First-principles data

At the HSE06 hybrid DFT level, LaYCo (space group Immm) (at 4 GPa) shows a volume of 24.1 Å³/atom. According to SevenNet-l3i5 (machine-learned potential), trigonal Ti₆O (space group P3̄1m, trigonal) (-2% biaxial strain parallel to (112̄0)) has a volume of 15.1 Å³/atom. Experimentally, unstrained Ti6O (P-31m) has a volume of 15.43 Å³/atom (diffraction). According to GGA-PBEsol, hexagonal ordered Ge₀.₂₅Si₀.₇₅ (space group P6̄m2, hexagonal) has a volume of 20.6 Å³/atom. According to HSE06 hybrid DFT, hexagonal Nb₃Co₂In₃ (space group P6̄2m, hexagonal) has a volume of 17.3 Å³/atom.